DFT results

## CuPbF6 in P-1, Ga substituting for Cu, 1 in 4
HSE06 results
remark: doubtful: the moment doesn't fit the electron count, so bands are partly filled on this k-mesh
calculated largest energy gap near the Fermi level: 1.677 eV
calculated HOMO-LUMO gap: 0.000 eV
total spin moment per cell: 2.25 μB
largest local spin magnetic moment μ_spin: 0.831 μB

## CaScNi2Al4 in Amm2, Cd substituting for Ca, 1 in 4
LDA results
remark: doubtful: it includes the strain energy of another functional's geometry
substitutional energy: 0.76 eV

## Cu₂CaO₃ in Pmmn
PBEsol results
electronic density of states near the Fermi level (within about 0.4 eV): 0.282 states/eV per atom

## CuPtSc(100) surface in I4mm, 6.7 Å film
WC results
surface formation energy: 2.08 J m-2

## SnFrAs(101̄0) surface in P6₃mc, 3.7 Å film
PBEsol results
ionization potential: 3.62 eV

## rock-salt titanium(IV) carbide in Fm3̄m
MACE-MPA-0 (machine-learned potential) results
bulk modulus B0: 275 GPa
measured: bulk modulus 242.2 GPa (NaCl structure, from elastic constants)

## YBa₃Sb₃ in C2/c, strontium-for-barium substitution (4-fold site), 1 in 12
B3LYP results
calculated largest energy gap near the Fermi level: 1.312 eV
calculated HOMO-LUMO gap: 1.312 eV

## Cs₂UBr₆ (dicesium uranium hexabromide) in Fm3̄m, (111) surface, 12.7 Å film
PBEsol results
surface formation energy: 0.05 J m-2

## FeSi₂ (iron disilicide) in P4/mmm, (101) surface, 9.5 Å film
SG4 results
work function Φ: 4.53 eV
measured: FeSi2 (Cmce): work function 4.7 eV (film, ultraviolet photoelectron spectroscopy)

## VCuK₂S₄(100) surface in Fddd, 6.7 Å film
HSE06 results
calculated Eg: 0.36 eV

## hexagonal close-packed elemental ruthenium(101̄1) surface, 10.2 Å film
MS-B86bl results
remark: doubtful: it includes the strain energy of another functional's geometry
surface formation energy: 3.25 J m-2

## BaNiO₃ (barium nickel trioxide) in P6₃mc
PBEsol+DMFT results
maximum long-time d-shell magnetic moment in the paramagnetic phase: 0.040 μB
largest instantaneous d-shell magnetic moment: 1.181 μB

## TiAl₄GeO₁₀ in Amm2, neutral vacancy on the oxygen sublattice (next to 3 Al and 1 Ti), 48-atom cell, from the pure elements
r²SCAN results
E_f: 6.85 eV

## In₅Cu₂Sr(010) surface in C2/m, 7.8 Å film
MACE-MPA-0 (machine-learned potential) results
surface formation energy: 0.61 J m-2

## FeZr₆Si₂ in P31m, neutral iron-on-silicon antisite, 27-atom cell
PBEsol+DMFT results
maximum long-time d-shell magnetic moment in the paramagnetic phase: 0.448 μB
largest instantaneous d-shell magnetic moment: 1.869 μB

## NaMgCuF6 in P312, (11-20) surface, 10.3 Å film
HISS results
remark: doubtful: the run may have ended in a false, metastable or unconverged electronic or spin state
largest local spin magnetic moment μ_spin: 1.351 μB

## wadsleyite (Mg2SiO4) in Imma, Se substituting for Si, 1 in 4
mBJ results
calculated largest energy gap near the Fermi level: 4.781 eV
calculated HOMO-LUMO gap: 4.781 eV
measured: undoped Mg2SiO4 (forsterite, Pnma): band gap 8.4 eV (single crystal)

## LiMgLa2Rh2Si4 in C222
MACE-MPA-0 (machine-learned potential) results
volume per atom: 18.5 Å^3/atom

## Ni₈Co₄Fe(100) surface in C2/m, 11.7 Å film
PBEsol results
surface formation energy: 2.96 J m-2

## Cu₃KSe₂ in C2/m
rVV10 results
calculated HOMO-LUMO gap: 0.000 eV

## Ir₂TiScLa(100) surface in I4̄m2, 4.3 Å film
r²SCAN results
work function Φ: 3.01 eV

## MgAs4 in P21/c
evGW0@r2SCAN results
strong optical absorption onset E_onset at 10 μm⁻¹: 2.122 eV
reflectance (589 nm): 35.67 %
589 nm refractive index: 3.909
extinction coefficient at 589 nm: 0.457
193 nm refractive index: 1.643
extinction coefficient at 193 nm: 2.585

## PtCo₂Si₂, (100) film, about 13 Å thick (on the ordered crystal's own axes), with Ir for the outermost Co
PBEsol results
work function Φ: 4.96 eV

## Al₈Cu₂Ni₂W₃Ru in Fmmm
PBEsol results
electronic density of states near the Fermi level (within about 0.4 eV): 0.506 states/eV per atom
Hill shear modulus: 62.89 GPa
Young's modulus E in the Hill approximation: 168.0 GPa
highest phonon frequency at q = 0 for the cell used in the calculation: 361.6 1/cm
Hill-averaged Poisson ratio: 0.335
vL (polycrystal): 5.454 km/s